Calculated properties

monoclinic P2Se3 (space group C2) by optB86b-vdW => exfoliation energy normalised by in-plane area 21.1 meV/Å²
monoclinic Ni3Mn2F10 (space group C2/m) by PBE => volume per atom 12.0 Å³/atom
KLaTeS (space group R-3m) by r²SCAN+rVV10 => mass density 4.22 g cm⁻³, decomposition energy (negative if stable) 32 meV per atom, E_coh per atom 4.63 eV per atom
tetragonal ZrNbGe (space group P4/nmm) by r2SCAN => mass density 7.60 g cm⁻³, E_coh per atom 6.10 eV per atom, N(EF) 0.41 per eV per atom
hexagonal Sr2SbI (space group P6_3/mmc) by r²SCAN+rVV10 => net spin moment 0.00 μB/atom
monoclinic NaMnF4 (space group C2/m) by r²SCAN+U+rVV10 => volume per atom 12.7 Å³/atom; vs lab value: NaMnF4 (P21/c): volume = 12.81 Å³/atom (diffraction)
monoclinic Ce3Th2O10 (space group C2/m) by r²SCAN+U => net spin moment 0.00 μB/atom
orthorhombic MnVO4 (space group Imma) by r²SCAN+U => net spin moment 0.00 μB/atom
rhombohedral FeCrBr6 (space group R3) by r²SCAN+rVV10 => mass density 4.55 g cm⁻³, decomposition energy (negative if stable) -2 meV per atom, E_coh per atom 3.07 eV per atom
hexagonal BaPaTaO6 (space group P-6c2) by r2SCAN => heat of formation -3.48 eV per atom
hexagonal WCrB4 (space group P6/mmm) by r2SCAN => shear modulus G 192 GPa, elastic modulus 466 GPa
NaMoBr4 (space group I41md) by r2SCAN => current spin polarization along the optimal direction 0.0 %, maximal altermagnetic spin-splitting energy 0.00 eV, avg. altermagnetic splitting ΔE_avg 0.000 eV, energy of the lowest non-altermagnetic order relative to the lowest altermagnetic order -0.9 meV per magnetic atom
tetragonal Cs5AuSe2 (space group P4/nmm) by HSE06 => calculated band gap Eg 2.41 eV
Tl2AgAsSe4 (space group I-42m) by HSE06 => calculated band gap Eg 0.97 eV
tetragonal CoMnS2 (space group P-4m2) by r²SCAN+rVV10 => volume per atom 19.3 Å³/atom
orthorhombic CdAs2 (space group Pna2_1) by DD-r²SCANH with spin-orbit coupling => calculated band gap Eg 1.69 eV; vs lab value: CdAs2 (I4122): band gap = 1.0 eV (approximate value, crystalline)